Computed values

| Compound | Space group | Case | Functional | Remark | Result | experimental value |
|---|---|---|---|---|---|---|
| Lu2Sc6SbAs7 | Imm2 | - | SevenNet-l3i5 (machine-learned potential) | - | bulk modulus 77 GPa | - |
| V3PdCu | I4mm | - | r2SCAN | - | energy of formation -0.12 eV per atom | - |
| C17H22B10 | P-1 | - | r2SCAN+D3(BJ) | doubtful: the cell isn't fully relaxed | lowest optical phonon at the zone centre (negative if imaginary) 40.70 cm⁻¹ | - |
| Pb2AlBiO6 | Fm-3m | - | HSE06 | - | energy of formation -1.39 eV per atom | - |
| ZnMn2SnO6 | R3 | no spin | r2SCAN | - | volume 9.9 Å³ per atom | - |
| HgMg7S6Se2 | P3m1 | - | PBEsol | - | volume 23.8 Å³ per atom | - |
| zincblende MgSe | - | +1.5% biaxial strain in the (001) plane | PBEsol | - | onset of strong absorption (10 per μm) 3.772 eV; reflectance at 589 nm 17.76 %; refractive index at 589 nm 2.457; extinction coefficient at 589 nm 0.000; refractive index at 193 nm 2.414; extinction coefficient at 193 nm 1.570 | unstrained MgSe (rock salt, Fm-3m): refractive index 2.44 (at 589 nm) |
| 87R-SiC | - | +2.4% biaxial strain in the (11-20) plane | r2SCAN | - | volume 10.8 Å³ per atom | unstrained SiC (R3m): volume 10.35 Å³/atom (diffraction) |